tetragonal CaZnSi (space group I4₁md) | DFT-LDA | volume 20 Å³ per atom
rhombohedral Be₂Zn₃Se₄Te (space group R3m), biaxially strained by -2% in the (112̄0) plane | SevenNet-0+D3(BJ) (machine-learned potential) | volume 21 Å³ per atom
triclinic Ag₂ScGaSSe₃ (space group P1) | DFT-LDA | volume 24 Å³ per atom
monoclinic Fe₃Pt₆MnNi₂ (space group C2/m) | HISS (remark: not the ground state; doubtful: it relaxed to a cell whose proportions differ from the given one's by over 8%) | volume 14 Å³ per atom
monoclinic CdHg₃O₄ (space group Pm), biaxially strained by +1% in the (010) plane | optB86b-vdW | volume 16 Å³ per atom
zinc-blende GaAs (space group F4̄3m) | PET-OMat-S (machine-learned potential) | volume 24 Å³ per atom; vs experiment: volume 22.59 Å³/atom (diffraction)
V3Fe (space group Pm-3n), -1.5% biaxial strain in the (001) plane | GGA-PBEsol | volume 12 Å³ per atom
tetragonal TiCu₄ (space group I4/m) | TM | volume 12 Å³ per atom